DFT results

At the DFT (r2SCAN) level, orthorhombic AgCo₂Zr₂ in Immm (-0.75% (001) biaxial strain) shows an average volume per atom of 16.4 Å³ per atom.
According to vdW-DF3-opt2, rhombohedral CaAl₂S₄ (calcium thioaluminate) in R-3m has an average volume per atom of 22.2 Å³ per atom.
According to DFT-PBEsol, orthorhombic Sc₃S in Cmcm has an average volume per atom of 19.3 Å³ per atom.
According to AM05, cubic ZnMg₃Se₄ in P-43m has an average volume per atom of 25.4 Å³ per atom.
According to DFT-PBEsol, Cu2In2Sn in P-3m1 has an average volume per atom of 19.7 Å³ per atom.
Experimentally, LaMg2 (Fd-3m) has a volume of 28.49 Å³/atom (295 K, diffraction). At the DFT (r2SCAN) level, cubic LaMg₂ in Fd-3m shows an average volume per atom of 28.2 Å³ per atom.
At the DFT (r2SCAN) level, orthorhombic PdYMgSi₂ in F222 shows an average volume per atom of 17.8 Å³ per atom.
According to SOGGA, rhombohedral Nb₄N₃ in R-3m has an average volume per atom of 11.7 Å³ per atom.
According to PET-MAD-S 1.6+D3(BJ) (machine-learned potential), CsBrF2 in Pnnm (at 8 GPa) has an average volume per atom of 19.5 Å³ per atom.
At the LAK level, rhombohedral ZrHfSbP in R3m shows an average volume per atom of 21.5 Å³ per atom.
At the optB86b-vdW level, IrCu2Al3 in Cmmm shows an average volume per atom of 13.3 Å³ per atom.
At the DFT (r2SCAN) level, cubic InPd₂Mn in Fm-3m shows an average volume per atom of 16.2 Å³ per atom.
At the DFT-PBEsol level, tetragonal Al₅IrTi in P4/mmm shows an average volume per atom of 16.0 Å³ per atom.
At the DFT (LDA) level, scheelite-type barium tungsten oxide (initial structure: I41/a) shows an average volume per atom of 15.9 Å³ per atom.
When unstrained BAs (F-43m) is measured, the volume is 13.63 Å³/atom (diffraction). At the r²SCAN+D3(BJ)-ATM level, cubic boron monoarsenide in F-43m (+1.5% [001] uniaxial strain) shows an average volume per atom of 13.7 Å³ per atom.
According to HSEsol, ZrAl2 in P6/mmm has an average volume per atom of 17.6 Å³ per atom.